Within DFT-r2SCAN, AlB2-type yttrium disilicide is found to have a mean atomic volume of 19.1 Å³/atom. In the lab, YSi2 (P6/mmm) shows a volume of 17.71 Å³/atom (diffraction). LiAg<sub>2</sub>PCl<sub>6</sub> (#146) was studied in HSE06+D3, where its calculated bandgap equals 4.45 eV. Rh3Pd5 (I-4m2) was studied in PET-OMAD-S (machine-learned potential), where its shear modulus (VRH average) equals 82.53 GPa, its VRH-averaged elastic modulus E equals 220.6 GPa, its c<sub>11</sub> equals 298.6 GPa, its c<sub>12</sub> equals 189.1 GPa, its c<sub>13</sub> equals 187.5 GPa and its c<sub>33</sub> equals 299.8 GPa. W<sub>5</sub>Co (#65) (-0.75% axial strain in the [100] direction) was studied in BEEF-vdW, where its magnetization M equals 0.28 Bohr magnetons per atom. Within DFT-PBEsol, Mg<sub>2</sub>CrTaN<sub>4</sub> (#10) is found to have a K<sub>0</sub> of 213 GPa. MgV<sub>2</sub>O<sub>5</sub> (#63) was studied in PBEsol+U, where its largest local spin magnetic moment μ<sub>spin</sub> equals 1.032 μ_B. ZnS (zinc monosulfide) (#156) (at p = 4 GPa) was studied in r2SCAN+D3(BJ)-ATM, where its mean atomic volume equals 18.5 Å³/atom. Measurements on ZnS (P63mc) at ambient pressure find a volume of 19.81 Å³/atom (diffraction). CaSbAsO<sub>6</sub> (#149) was studied in DFT-PBEsol, where its mean atomic volume equals 12.5 Å³/atom.